Computed values

When TiLi2F6 (P-31c, no. 163) is calculated with r²SCAN, the V/N is 19.5 A^3/atom. Experiment gives TiLi2F6 (P42/mnm) a volume of 10.64 Å³/atom (diffraction).
We ran r2SCAN fit to orders, Monte Carlo on Re2Nb2Ba3K2O13 (Cmcm, no. 63) (transition: Néel) and found that its Néel temperature TN from a fit to the energies of magnetic orderings is 159 K.
When Ga5CrNb12C6 (P-62m, no. 189) is calculated with r²SCAN, the bulk modulus is 178 GPa.
When trigonal V6C5 is calculated with PBEsol+DMFT at 600 K with a fixed double counting, the magnetic-ion PDOS normalized to the total DOS at the poorer DMFT gap edge (0 when the gap is absent or determined by a wide band) is 0.00 %.
We ran r²SCAN on the (0001) surface of PdAs2O6 (P-31m, no. 162) and found that its valence band maximum below the vacuum level is 5.94 eV.
We ran r2SCAN+rVV10 on B2O2S (C2) and found that its V/N is 13.7 A^3/atom.
When cubic VPbO3 is calculated with r²SCAN, the formation energy is -2.08 eV/atom.
When Pb2F3 (Pca2_1, no. 29) is calculated with r2SCAN+rVV10, the density ρ is 8.48 g/cc, the decomposition energy (negative if stable) is 36 meV/atom, the cohesive energy (E_coh) is 4.07 eV/atom and the Fermi-level density of states is 0.05 per eV per atom.
We ran r2SCAN+rVV10 on MoV2S6 (P6_3/mmc, no. 194) and found that its density ρ is 4.05 g/cc, its decomposition energy (negative if stable) is 11 meV/atom and its Fermi-level density of states is 0.11 per eV per atom.
When CrSnF7 (P4/mbm) is calculated with r2SCAN+U+rVV10, the formation energy is -2.72 eV/atom.
When HfNi2O5 (P2_1/c, no. 14) is calculated with r2SCAN+U (remark: the magnetic order is undecided), the site magnetic moment (max.) is 1.66 μ_B, the μ0M is 0.14 T, the abs((N_↑ − N_↓)/(N_↑ + N_↓)) at EF is 100 % and the energy change from FM to the most stable non-FM ordering is -21 meV per magnetic atom.
We ran r2SCAN+rVV10 on Be3Sb2P4 (P2_1, no. 4) and found that its density ρ is 3.80 g/cc, its decomposition energy (negative if stable) is 105 meV/atom and its cohesive energy (E_coh) is 3.68 eV/atom.
When the (111) surface of half-Heusler LiCaAs (F-43m) is calculated with r²SCAN (remark: may be polar), the surface energy γ is 0.67 J/m^2.
When Co2MgS4 (Fd-3m, no. 227) is calculated with r²SCAN, the bulk modulus is 107 GPa.
When NiFeCr3SiC (F-43m, no. 216) is calculated with r²SCAN, the V/N is 10.9 A^3/atom.
We ran r²SCAN on ThMnAlGe (Cmcm) and found that its rigidity modulus is 59 GPa and its E-modulus is 145 GPa.